Simulation summary

Experiment gives CuInSnS4 (alloy, Fd-3m) a band gap of 1.58 eV (80 K, photoluminescence). We ran HSE06 on the copper indium tin sulfide CuInSnS4 (space group P4_122) and found that its computed band gap is 1.74 eV. We ran HSE06 on Ag8Cd3Ge4WTe12Se4 (space group Cm) and found that its computed band gap is 0.00 eV. When CaB2C6 (space group Amm2) is calculated with HSE06, the computed band gap is 0.96 eV. We ran HSE06 on KEr2CuSe4 (space group Cmcm) (remark: 4f levels left out) and found that its computed band gap is 1.75 eV. When ZnBeGe2N4 (space group I-4) is calculated with G0W0 with spin-orbit coupling, the computed band gap is 4.08 eV. When the strontium copper zinc oxide Sr7Cu8ZnO16 (space group Cm) is calculated with HSE06, the computed band gap is 2.14 eV. We ran r2SCAN+U+rVV10 on double perovskite Sr2CuTeO6 and found that its computed band gap is 2.08 eV. We ran HSE06 on the gadolinium tungsten oxide Gd2W3O12 (space group Pbcn) and found that its computed band gap is 6.19 eV. When the mercury zinc telluride HgZn2Te3 (space group Cc) is calculated with HSE06+D3, the computed band gap is 1.56 eV. When the magnesium cadmium sulfide MgCd3S4 (space group P-43m) is calculated with DD-RSH-CAM with spin-orbit coupling, the computed band gap is 3.31 eV. We ran GW (G0W0@r2SCAN) on Ge3Se2S (space group Pnma) (start: r²SCAN) and found that its computed band gap is 1.70 eV. Measurements on ZnSnP2 (I-42d) find a band gap of 1.45 eV (chalcopyrite, 300 K, direct, undoped). We ran HSE06 on chalcopyrite ZnSnP2 and found that its computed band gap is 1.73 eV. When Ag4TeS5 (space group I4/m) is calculated with r²SCAN, the computed band gap is 0.00 eV. When the rubidium zinc oxide Rb2Zn3O4 (space group C2/c) is calculated with HSE06, the computed band gap is 3.14 eV. When RbCaBr3 (space group Pnma) is calculated with r2SCAN+rVV10, the computed band gap is 4.97 eV. Measurements on Cu2ZnGeS4 (Pmn21) find a band gap of 2.07 eV (10 K, polarized absorption). We ran DD-r2SCANH with spin-orbit coupling on wurtzite-stannite Cu2ZnGeS4 (space group Pmn2_1) and found that its computed band gap is 1.80 eV.